DFT results

Crystal; Space group; Case; lab value; Method; Result
cubic WSi; Pm-3m; -; -; DFT-PBEsol; "stiffness matrix element C44 99.18 GPa; Poisson's ratio (Hill) 0.382; longitudinal acoustic velocity (polycrystalline average) 5.143 km/s; aggregate shear-wave velocity V_S 2.244 km/s; θ_D from the mean sound velocity 313.7 K"
WC-type niobium(III) nitride; -; -; volume = 10.44 Å³/atom (diffraction); AM05; average volume per atom 11 Å^3/atom
tetragonal ordered Hf0.5Ti0.5N; P4/mmm; superlattice with a 1 + 1 repeat; -; DFT-PBEsol; "ρ 10.07 g cm⁻³; mean NN distance 2.182 Å; lattice parameter along the a axis 3.099 Å; lattice parameter c 4.365 Å; average nearest-neighbor distance around Hf (CN = 6) 2.189 Å; average nearest-neighbor distance around Ti (CN = 6) 2.189 Å"
CaC2-type lanthanum carbide; -; -; bulk modulus = 76.3 GPa (tetragonal CaC2-type, 300 K, synchrotron powder XRD in diamond anvil cell); DFT-PBEsol; bulk modulus B 102 GPa
1T-palladium ditelluride; -; -3% [11-20] uniaxial strain; -; WC; "near-Fermi-level density of states (DOS, window half-width ≈ 0.2 eV) 0.504 states/eV per atom; ⟨v_F⟩ 6.890 10⁵ m/s; ΔE vs. the undeformed cell 4.563 meV/atom; uniaxial stress (+ tensile, − compressive) -1.954 GPa"
cubic Ta3Ag; Pm-3m; -; -; PET-OMat-S (machine-learned potential); E_form 0.3 eV per atom
cubic HfPd2Al; Fm-3m; with the lattice vectors of HfCu2Al; unstrained HfPd2Al (L2_1, Fm-3m): band gap = 0 eV (a metal, no gap); DFT-PBEsol; theoretical E_gap 0.0 eV
c-boron monophosphide; -; +2.4% axial strain along [111] at fixed cross-section; -; DFT-PBEsol; "ΔE vs. the undeformed cell 8.299 meV/atom; uniaxial stress (+ tensile, − compressive) 9.460 GPa"
rhombohedral ordered Sc0.5Ga0.5N; R-3m; -1% biaxial strain parallel to (0001); -; DFT-PBEsol; "aggregate shear-wave velocity V_S 4.429 km/s; θ_D from the mean sound velocity 680.3 K"
rhombohedral WTiN; R3m; -; -; DFT-PBEsol; θ_D from the mean sound velocity 408.7 K
tetragonal K2CuBr4; P4/mmm; -; -; DFT-PBEsol; E_form -1.2 eV per atom
gold; -; -; volume = 16.96 Å³/atom (diffraction); WC; average volume per atom 17 Å^3/atom
tetragonal cadmium selenogallate; I-4; with the lattice vectors of CdGa2S4; -; DFT-PBEsol; harmonic average of the effective mass of holes over crystal directions 0.229 m₀
tetragonal TiMo2; I4/mmm; -; -; PET-MAD-S 1.6 (machine-learned potential); lowest ω_opt(Γ) (< 0 if imaginary) 203.0 cm-1
MoH2; I4/mmm; on the lattice of TiH2; -; DFT-PBEsol; "near-Fermi-level density of states (DOS, window half-width ≈ 0.2 eV) 0.417 states/eV per atom; ⟨v_F⟩ 5.480 10⁵ m/s; Hill-averaged shear modulus G_H 90.20 GPa; Hill-averaged Young's modulus 238.6 GPa; stiffness matrix element C11 354.8 GPa; stiffness matrix element C12 139.0 GPa"
cubic VFe2Al; Fm-3m; -; a = 5.752 Å (polycrystal, 50 K, neutron powder diffraction); DFT-PBEsol; "lattice parameter along the a axis 5.640 Å; ρ 7.022 g cm⁻³; mean NN distance 2.442 Å"
cuprite (red copper oxide); -; -1% biaxial strain parallel to (001); unstrained Cu2O (cuprite, Pn-3m): electron mass = 0.98 m_e (cyclotron resonance); DFT-PBEsol; average electron effective mass 0.94 m₀
IrRh3Al4; Im-3m; -; -; DFT-PBE; average volume per atom 14 Å^3/atom
L12 TiPd3; Pm-3m; +0.8% [001] uniaxial strain; unstrained TiPd3 (Pm-3m): volume = 13.94 Å³/atom (diffraction); DFT (LDA); average volume per atom 14 Å^3/atom
orthorhombic ordered Ge0.25Si0.75; Fmm2; -1% [100] uniaxial strain; -; DFT-HSE06; theoretical E_gap 0.7 eV
LiZnN; F-43m; -; volume = 9.67 Å³/atom (diffraction); DFT-r2SCAN; average volume per atom 10 Å^3/atom
indium monoarsenide; -; at 3 gigapascals; "InAs (F-43m) at ambient pressure: shear modulus = 28 GPa, Young's modulus = 76 GPa (polycrystal), C12 = 45.26 GPa, Poisson's ratio = 0.3; InAs (cubic ZnS structure, F-43m) at ambient pressure: C11 = 83.3 GPa; InAs (zinc blende, F-43m) at ambient pressure: C44 = 39.59 GPa (300 K)"; DFT-PBEsol; "Hill-averaged shear modulus G_H 26.29 GPa; Hill-averaged Young's modulus 70.08 GPa; stiffness matrix element C11 91.83 GPa; stiffness matrix element C12 59.01 GPa; stiffness matrix element C44 36.05 GPa; Poisson's ratio (Hill) 0.333"
zinc-blende CdSe; F-43m; -; band gap = 1.7 eV (zincblende, 300 K); HSE06@PBE; theoretical E_gap 1.4 eV
Li; Im-3m; +1.6% biaxial strain in the (001) plane, other dimensions held; "unstrained Li (Im-3m): resistivity = 8.55 μΩ cm (DC); unstrained Li (bcc, Im-3m): resistivity = 8.55 μΩ cm (273 K); unstrained Li (phase not stated): electron–phonon coupling constant = 0.41 (empirical, from tunnelling, Tc and specific heat)"; DFT-r2SCAN; "basal-plane ρ_e-ph at 300 K 9.569 μΩ·cm; ρ_c (phonon-limited, 300 K) 9.881 μΩ·cm; electron-phonon coupling constant λ 0.416; electronic mean free path at T = 300 K 13.07 nm"